{"compound": "ordered In0.25Ga0.75P0.75As0.25", "space_group": "R3m, #160", "system": "Si substitutional on As, 1 in 4", "method": "GGA-PBEsol", "remark": "doubtful: the moment doesn't fit the electron count, so bands are partly filled on this k-mesh", "net spin magnetization integrated over the cell [μB]": 0.556, "highest spin magnetic moment among all atomic sites [μB]": 0.103}
{"compound": "(101)-oriented CoW2 surface", "space_group": "I4/mcm, #140", "system": "5.5 Å film", "method": "r²SCAN", "theoretical energy band gap [eV]": 0.00}
{"compound": "Sc5AsSe5", "space_group": "C2/m, #12", "method": "r²SCAN", "formation enthalpy [eV per atom]": -1.92}
{"compound": "Al6Cu2CoIr3", "space_group": "Pmm2, #25", "system": "Au substitutional on Cu (14-fold site), 1 in 8", "method": "MACE-MPA-0 (machine-learned potential)", "energy of substitution [eV]": 0.10}
{"compound": "Co4MoTi5", "space_group": "P4/mmm, #123", "system": "neutral vacant Ti site (site 2 of 3), 40-atom cell, from the pure elements", "method": "r²SCAN", "formation energy E_f [eV]": 2.67}
{"compound": "(010)-oriented Zn2CuRh3 surface", "space_group": "Cmmm, #65", "system": "6.3 Å film", "method": "HISS", "remark": "doubtful: it includes the strain energy of another functional's geometry", "surface energy per unit area [J m-2]": 1.76}
{"compound": "cotunnite-type calcium difluoride", "method": "SCAN", "remark": "doubtful: it includes the strain energy of another functional's geometry", "formation enthalpy [eV per atom]": -4.24, "lab value": "CaF2 (fluorite, Fm-3m): formation enthalpy -1219.6 kJ/mol (298 K)"}
{"compound": "(100)-oriented Pd2CoFe surface", "space_group": "I4/mmm, #139", "system": "7.5 Å film", "method": "LDA", "net spin moment [μB/atom]": 1.40}
{"compound": "Pd3CuZn", "space_group": "Cmcm", "system": "(010) surface, 8.3 Å film", "method": "GGA-PBEsol", "surface energy per unit area [J m-2]": 1.88}
{"compound": "tetragonal dizinc titanate", "system": "B substitutional on Zn (4-fold site), 1 in 8", "method": "r2SCAN+D3(BJ)-ATM", "net spin magnetization integrated over the cell [μB]": 1, "highest spin magnetic moment among all atomic sites [μB]": 0.246}
{"compound": "GaBiTeO6", "space_group": "P312, #149", "method": "HSE", "lattice constant a [Å]": 5.153, "unit-cell edge length c [Å]": 5.015, "ρ [g/cm^3]": 7.232, "mean NN distance [Å]": 1.979, "shortest interatomic contact [Å]": 1.921, "lab value": "a = 5.107, c = 4.932 Å (single crystal)"}
{"compound": "Zr2TaNbTe8", "space_group": "P-3m1", "system": "neutral Te vacancy (site 3 of 4), 36-atom cell", "method": "BEEF-vdW", "electronic density of states near the Fermi level (within about 0.4 eV) [states/eV per atom]": 0.589}